According to vdW-DF3-opt2, Ti4MoNi (space group P4/mmm) has an electronic DOS in a window of about ±0.4 eV centered on the Fermi energy of 1.356 states/eV per atom.
At the PET-OMat-S (machine-learned potential) level, SnCd2Te3 (space group Ama2) (remark: without LO-TO splitting) shows a highest Γ-point phonon frequency of 105 cm^-1.
According to DFT-PBEsol, Y₂AsSe (space group #59) has an electronic DOS in a window of about ±0.2 eV centered on the Fermi energy of 0.285 states/eV per atom, an isotropic shear modulus μ (Hill approximation) of 52.15 GPa, an E_VRH of 129.5 GPa, a ν_VRH of 0.242, a longitudinal sound speed in the polycrystalline material of 5.108 km/s and a S-wave velocity of the polycrystalline material of 2.981 km/s.
At the WC level, MgCd₂SSe₂ (space group #156) shows an average volume per atom of 21 Å³ per atom.
At the DFT-PBEsol level, Si4GeSn3 (space group Cm) (-3% uniaxial strain along [100], other dimensions held) shows an electronic DOS in a window of about ±0.2 eV centered on the Fermi energy of 0.049 states/eV per atom, a strain energy Es of 9.252 meV/atom and a σ (uniaxial, tension positive) of -3.950 GPa.
At the DFT (r2SCAN) level, Rb2BiSbO4 (space group C2) (+3% uniaxial strain along [100]) shows a cell parameter a of 8.315 Å, a unit-cell parameter b of 8.576 Å, a unit cell dimension c of 5.814 Å, a ρ_calc of 5.507 g/cm^3, an average nearest-neighbour interatomic distance of 2.225 Å and a minimum first-shell coordination distance d_min of Bi of 2.088 Å.
At the hybrid DFT (HSE06) level, NbWMo₂ (space group #123) shows an electronic DOS in a window of about ±0.2 eV centered on the Fermi energy of 0.373 states/eV per atom, a ⟨vF⟩ of 7.936 10⁵ m/s, an isotropic shear modulus μ (Hill approximation) of 122.4 GPa, an E_VRH of 319.4 GPa, an elastic constant C11 of 427.4 GPa and an elastic constant C12 of 235.1 GPa.
At the r²SCAN+rVV10 level, ZrSnS₂Se₂ (space group #6) shows an average volume per atom of 25 Å³ per atom.
At the hybrid DFT (HSE06) level, HfZr₃Au₄Al₄ (space group #44) (remark: doubtful: the cells may differ in a second way, such as a distortion that only some of them made, so their differences needn't come from the stated change) shows an electronic DOS in a window of about ±0.4 eV centered on the Fermi energy of 0.237 states/eV per atom.
According to optB86b-vdW, TiNbSi₂ (space group #26) (remark: doubtful: it includes the strain energy of another functional's geometry) has an enthalpy of formation of -0.7 eV per atom.
At the DFT (r2SCAN) level, SrCd₂GeSi (space group #42) shows an electronic DOS in a window of about ±0.4 eV centered on the Fermi energy of 0.280 states/eV per atom and a highest zone-center phonon frequency of the computed cell of 330.0 cm^-1.
According to hybrid DFT (HSE06), WO2Cl2 (space group Pmc21) (-2% biaxial strain in the (100) plane) has a calculated smallest direct gap of 2.823 eV. In the lab, unstrained WO2Cl2 (Cc) shows a band gap of 2.8 eV (UV-vis diffuse reflectance).
According to r²SCAN+D3(BJ)-ATM, TaNbAgCl12 (space group P1) has an average volume per atom of 25 Å³ per atom.
At the hybrid DFT (HSE06) level, In₂GaN₃ (space group #6) shows an enthalpy of formation of -0.1 eV per atom.
According to r²SCAN+D3(BJ), GaBP₂ (space group #160) (+3% uniaxial strain along [1-100]) has an average volume per atom of 16 Å³ per atom.
According to PET-MAD-S 1.6 (machine-learned potential), RbScTe₂ (space group #166) has an elastic constant C44 of 22.54 GPa, a ν_VRH of 0.234, a longitudinal sound speed in the polycrystalline material of 3.592 km/s, a S-wave velocity of the polycrystalline material of 2.116 km/s and a Debye characteristic temperature from elastic data of 215.1 K.
According to optB86b-vdW, CsPb₂F₅ (space group #139) (remark: doubtful: it includes the strain energy of another functional's geometry) has an enthalpy of formation of -2.6 eV per atom.
At the DFT-PBEsol level, BaScZn2Ge2 (space group P-3m1) shows an electronic DOS in a window of about ±0.2 eV centered on the Fermi energy of 0.459 states/eV per atom, an isotropic shear modulus μ (Hill approximation) of 38.20 GPa, an E_VRH of 94.75 GPa, an elastic constant C11 of 124.7 GPa, an elastic constant C12 of 28.19 GPa and an elastic constant C13 of 43.81 GPa.
According to LAK, Mg₂ZrRh₄In (space group #123) has an enthalpy of formation of -0.8 eV per atom.
According to DFT (LDA), Zr2Pt2GaSb (space group I-42d) (at 2 GPa) has a calculated smallest direct gap of 1.076 eV.
According to DFT-PBEsol, Ba₄N₂HCl (space group #166) has a hole effective mass (harmonic mean over directions) of 1.347 mₑ, an isotropic shear modulus μ (Hill approximation) of 20.20 GPa, an E_VRH of 51.91 GPa, an elastic constant C11 of 70.92 GPa and an elastic constant C12 of 27.53 GPa.
According to DFT-PBEsol, Tl2HfCl2Br4 (space group C2/m) (remark: without LO-TO splitting) has a highest Γ-point phonon frequency of 296 cm^-1.
At the hybrid DFT (HSE06) level, MgLaPt₂P₂ (space group #164) shows an elastic constant C33 of 128.9 GPa, an elastic constant C44 of 22.25 GPa, a ν_VRH of 0.371, a longitudinal sound speed in the polycrystalline material of 4.165 km/s, a S-wave velocity of the polycrystalline material of 1.887 km/s and a Debye characteristic temperature from elastic data of 238.9 K.
According to r²SCAN+SOC, Ag2HgSnTe4 (space group I-42m) has a calculated band gap Eg of 0.0 eV.